1. Mg2NCl (R-3m): HSE06 theoretical direct band gap 3.67 eV, mass density 2.92 g/cm³
2. Cs1 F6 V2 (Imma, No. 74): r²SCAN+rVV10 ΔH_f -3.3 eV per atom
3. Cs1 Li1 O3 Pb1 (P2_1/m, No. 11): r²SCAN+rVV10 volume 17 Å³/atom
4. AgBiSCl2 (Cmcm): r²SCAN+D4 volume 24 Å³/atom [measured: volume = 24.02 Å³/atom (diffraction)]
5. LiMoF4 (P-1): PBE magnetic moment 0.0 μB per atom
6. O6 Re1 Sr2 Y1 (P2_1/c, No. 14): r2SCAN magnetic moment 0.0 μB per atom
7. H6 Na1 Sr2 Tc1 (Fm-3m, No. 225): r2SCAN ΔH_f -0.5 eV per atom
8. Bi1 K1 O2 (C2/c, No. 15): HSE06 theoretical E_g 2.9 eV